Sr9Cr5O18 (Cmc21): theory against experiment

### Volume
| source | value | notes |
|---|---|---|
| r²SCAN+U | 13.72 Å³/atom | calculated |
| measured | 13.70 Å³/atom | diffraction |